First-principles data

Pt (platinum)
functional: PBE
volume: 15.6 Å³ per atom
lab value: volume 15.08 Å³/atom (diffraction)

Pb2TiSnO6 [P4/mmm]
functional: MACE-MPA-0 (machine-learned potential)
volume: 13.2 Å³ per atom

cubic NaH (sodium hydride) [Fm-3m]
functional: PET-MAD-S 1.6 (machine-learned potential)
volume: 13.7 Å³ per atom
lab value: volume 14.53 Å³/atom (diffraction)

orthorhombic NaO (sodium peroxide) [Immm], -2.4% (010) biaxial strain
functional: r2SCAN+D3(BJ)
volume: 12.4 Å³ per atom
lab value: unstrained NaO (P-62m): volume 12.48 Å³/atom (diffraction)